Computed values

compound & symmetry & system & experimental value & theory & remark & result \\
\hline
MgAl$_2$O$_4$ & Cmcm, orthorhombic & - & MgAl2O4 (Fd-3m): volume 9.87 Å³/atom (diffraction) & r2SCAN & - & mean atomic volume 8.5 Å^3/atom \\
CsYO$_2$ & P6$_3$/mmc, hexagonal & at a pressure of 10 GPa & - & LDA & - & mean atomic volume 16.0 Å^3/atom \\
B$_2$Al$_3$N$_4$P & I-4m2, tetragonal & - & - & HSE06 & - & calculated energy band gap 2.15 eV \\
Ni$_2$AuZn & I4/mmm, tetragonal & -0.75% isotropic strain within the (001) plane & - & r2SCAN-L & doubtful: the average over energy may be far from the value at the Fermi level itself, and can even change the other way & density of states N(E) averaged over approximately E$_F$ ± 0.2 eV 0.894 states/eV per atom \\
KAgO2 & C2/m & - & - & vdW-DF2 & - & G$_{Hill}$ 18.02 GPa; Young's modulus (Voigt–Reuss–Hill average) 47.27 GPa; structural energy difference relative to the Pmmm form -1.46 meV atom⁻¹; ν (Hill average) 0.311; isotropic aggregate V$_P$ 3.983 km s⁻¹ \\
C$_2$H$_6$N$_{10}$O$_2$ & P-1, triclinic & -1% isotropic strain within the (001) plane & - & TASK & doubtful & orientationally averaged effective hole mass (harmonic average) 5.476 m_0 \\
Ta$_5$Al & C2/m, monoclinic & at a pressure of 3 GPa & - & HSE06 & - & mean atomic volume 17.5 Å^3/atom \\
UTcC2 & Pnma & +3% shear strain between [001] and [100] & - & HSE12 & - & calculated energy band gap 0.00 eV \\